First-principles data

hexagonal gadolinium oxide (P-3m1, trigonal), -1.2% biaxial strain in the (10-10) plane by r2SCAN (remark: without LO-TO splitting) → highest Γ-point phonon frequency 481 cm^-1; vs lab value: unstrained Gd2O3 (Ia-3): highest zone-centre phonon 569 cm⁻¹ (powder, Raman)